First-principles data

According to r2SCANh, Mg$_{24}$Ti$_5$RuN$_{24}$ (magnesium titanium ruthenium nitride) (space group P1) has a volume of 11.8 A^3/atom.

At the r2SCAN+rVV10 level, Cs$_2$Ba$_{25}$Ti$_2$O$_{28}$ (cesium barium titanium oxide) (space group P4mm) shows a volume of 23.8 A^3/atom.

At the DFT-r2SCAN level, Hf2TiC3 (space group P-3m1) shows a volume of 11.7 A^3/atom.

At the revTPSS level, intermetallic PdIn$_3$ (space group Cmcm) shows a volume of 20.9 A^3/atom.

Measurements on NaAlGe (P4/nmm) find a volume of 21.46 Å³/atom (diffraction). According to r2SCAN+rVV10, NaAlGe (sodium aluminum germanide) (space group P4/nmm) has a volume of 20.9 A^3/atom.

According to DFT-HSE06, LiY15In15AsO48 (space group P1) has a volume of 12.7 A^3/atom.

Experimentally, SrGeO3 (C2/c) has a volume of 15.91 Å³/atom (293 K, diffraction). At the r2SCAN+rVV10 level, pseudowollastonite-type SrGeO3 (space group C2/c) shows a volume of 15.8 A^3/atom.

At the DFT-r2SCAN level, ZnUO$_4$ (zinc monouranate) (space group Pbcn) shows a volume of 12.5 A^3/atom.